CaBi2O6 (P-31m), under biaxial strain of +1% in the (10-10) plane by PET-MAD-S 1.6+D3(BJ) (machine-learned potential) → volume per atom 15 Å^3/atom
Sc4Pt2PdLi (R-3m) by r2SCAN → volume per atom 18 Å^3/atom
MnP-type vanadium monosulfide by r2SCAN → volume per atom 14 Å^3/atom [observed: volume = 14.11 Å³/atom (diffraction)]
GaBN2 (P3m1) by rev-vdW-DF2 → volume per atom 12 Å^3/atom
NiTa2Br12 (P-1) by r²SCAN+rVV10 → volume per atom 28 Å^3/atom
Ti2CrPt9 (P4/mmm) by PBEsol → volume per atom 15 Å^3/atom
tetraindium tritelluride (In4Te3) (Pnnm), under biaxial strain of -3% in the (100) plane by r2SCAN → volume per atom 32 Å^3/atom [observed: unstrained In4Te3 (Pnnm): volume = 31.62 Å³/atom (diffraction)]
Ga2BiSb (P-4m2), P-4m2 atomic arrangement with 17% mixed pairs by PET-MAD-S 1.6 (machine-learned potential) → volume per atom 30 Å^3/atom
Ba2Mg2PBiO (Cm) by PBEsol → volume per atom 25 Å^3/atom
LiBa4Bi3O12 (Im-3m), -1% uniaxial strain parallel to [111] by MACE-MPA-0 (machine-learned potential) → volume per atom 16 Å^3/atom
SrAg5 (F-43m) by HSE06 → volume per atom 22 Å^3/atom [observed: SrAg5 (P6/mmm): volume = 21.29 Å³/atom (diffraction)]
NaLiCrO4 (I-4) by PET-OMat-S (machine-learned potential) → volume per atom 15 Å^3/atom
Ta2GaC MAX phase (P63/mmc), under biaxial strain of -2% in the (0001) plane by r2SCAN → volume per atom 14 Å^3/atom
Nb4ReMo (Cmmm), at 6 GPa by r2SCAN → volume per atom 16 Å^3/atom
carbon disulfide (CS2) (P42/mnm) by HSE06+D3 → volume per atom 31 Å^3/atom
C9H9ClN2O2 (P-1) by r²SCAN+D3(BJ) → volume per atom 10 Å^3/atom [observed: volume = 10.20 Å³/atom (298 K, diffraction)]
Ga2AlBN4 (Pm) by MACE-MPA-0 (machine-learned potential) → volume per atom 10 Å^3/atom
BaCuZn3 (Pm-3m) by HSE06 → volume per atom 23 Å^3/atom
perfluoropentacene (C22F14) (C2/m), at 8 GPa by r²SCAN+D3(BJ) → volume per atom 10 Å^3/atom [observed: C22F14 (C2/m) at ambient pressure: volume = 12.50 Å³/atom (diffraction)]
RuAs4 (C2221) by r²SCAN+D3(BJ) → volume per atom 19 Å^3/atom
CuTlS2 (P-4m2) by MACE-MPA-0 (machine-learned potential) → volume per atom 23 Å^3/atom [observed: CuTlS2 (I-42d): volume = 21.87 Å³/atom (diffraction)]
Hf2MnPt9 (P4/mmm), no spin by PBEsol → volume per atom 15 Å^3/atom
Ni4Sn3Sb (Cm) by r2SCAN → volume per atom 17 Å^3/atom
MoCrGaC (P-3m1) by HISS → volume per atom 12 Å^3/atom
Sr2CoPO6 (Fm-3m) by PBEsol → volume per atom 10 Å^3/atom
PbGe3C2 (P3m1) by r2SCAN → volume per atom 18 Å^3/atom
Ta2Nb9 (C2/m), +1.5% uniaxial strain parallel to [001] by PET-OMAD-S (machine-learned potential) → volume per atom 18 Å^3/atom
α-carbon tetrafluoride (C2/c), at 4 GPa by r²SCAN+D3(BJ)-ATM → volume per atom 10 Å^3/atom [observed: CF4 (C2/c) at ambient pressure: volume = 13.28 Å³/atom (diffraction)]
Sr2Zn4Ga3Sn (P-4m2), at 6 GPa by r2SCAN → volume per atom 19 Å^3/atom
Na3N (Pm-3m) by M06-SX → volume per atom 26 Å^3/atom [observed: volume = 26.37 Å³/atom (293 K, diffraction)]
beta-oxygen (R-3m), under biaxial strain of +2% in the (0001) plane by r²SCAN+D3(BJ) (remark: doubtful: two programs disagree under rVV10) → volume per atom 19 Å^3/atom
Sr3RuFe2O9 (P4/mmm) by SevenNet-l3i5 (machine-learned potential) → volume per atom 12 Å^3/atom